DFT results

At the GGA-PBEsol level, orthorhombic cobalt monoboride in Pnma (+1.2% axial strain in the [010] direction) (remark: doubtful) shows a density of states N(E) averaged over approximately E$_F$ ± 0.2 eV of 0.195 states/eV per atom.
According to GGA-PBE, rhombohedral CoNi$_2$Al in R3m (remark: doubtful) has a density of states N(E) averaged over approximately E$_F$ ± 0.2 eV of 1.210 states/eV per atom.
At the GGA-PBEsol level, tetragonal PtNiSi$_2$ in P4mm shows a density of states N(E) averaged over approximately E$_F$ ± 0.2 eV of 0.258 states/eV per atom and a mean carrier speed at the Fermi energy of 5.492 10⁵ m/s.
At the AM05 level, fcc palladium shows a density of states N(E) averaged over approximately E$_F$ ± 0.2 eV of 2.129 states/eV per atom, a mean carrier speed at the Fermi energy of 2.972 10⁵ m/s, a VRH shear modulus G of 56.13 GPa, a VRH-averaged elastic modulus E of 154.4 GPa, a C11 of 249.7 GPa and a C12 of 185.0 GPa. As measured, it has a shear modulus of 46 GPa, a Young's modulus of 123 GPa (fcc), a C11 of 227.1 GPa (fcc, 298 K) and a C12 of 176.1 GPa (0 K, low-temperature limit).
According to revPBE+D3(BJ), orthorhombic Sb$_2$Al$_2$P$_3$As in Amm2 has a density of states N(E) averaged over approximately E$_F$ ± 0.2 eV of 0.367 states/eV per atom.
At the GGA-PBE level, tetragonal AuCuAs in P4/nmm shows a density of states N(E) averaged over approximately E$_F$ ± 0.2 eV of 0.359 states/eV per atom.
According to GGA-PBE, cubic cobalt metal in Fm$\bar{3}$m (+0.5% axial strain in the [111] direction) has a density of states N(E) averaged over approximately E$_F$ ± 0.2 eV of 1.176 states/eV per atom, a mean carrier speed at the Fermi energy of 3.732 10⁵ m/s, a spin polarisation in the vicinity of the Fermi level of -73.72 %, a maximum atom-resolved spin moment of 1.740 Bohr magnetons, a strain energy E$_s$ of 0.323 meV atom⁻¹ and a uniaxial stress (+ tensile, − compressive) of 1.829 GPa. Experiment gives Co (cubic close-packed (fcc), nanocrystalline, Fm-3m) an ordered moment of 1.8 μB (film, 21.6 nm, for Co, 300 K, SQUID magnetometry).
At the PW91 level, MnCo3PbGa3 in R3 (-2% biaxial strain in the (0001) plane) (remark: doubtful) shows a density of states N(E) averaged over approximately E$_F$ ± 0.2 eV of 0.427 states/eV per atom and a spin polarisation in the vicinity of the Fermi level of -15.37 %.
According to GGA-PBE, rhombohedral NdAuAl$_4$Ge$_2$ in R$\bar{3}$m (under biaxial strain of +2% in the (10$\bar{1}$0) plane, other dimensions fixed) (remark: doubtful) has a density of states N(E) averaged over approximately E$_F$ ± 0.2 eV of 0.579 states/eV per atom.
According to GGA-PBE, Fe2Co2N in P4/mmm (at 5 GPa) has a density of states N(E) averaged over approximately E$_F$ ± 0.2 eV of 0.868 states/eV per atom and a maximum atom-resolved spin moment of 2.173 Bohr magnetons.
According to LDA, Li2ScTa in Pmm2 (+1.5% uniaxial strain along [100], other dimensions held) (remark: doubtful: the average over energy may be far from the value at the Fermi level itself, and can even change the other way) has a density of states N(E) averaged over approximately E$_F$ ± 0.2 eV of 0.766 states/eV per atom.
At the GGA-PBEsol level, LaPdGa2 in Cmmm (at 9 GPa) shows a density of states N(E) averaged over approximately E$_F$ ± 0.2 eV of 0.630 states/eV per atom.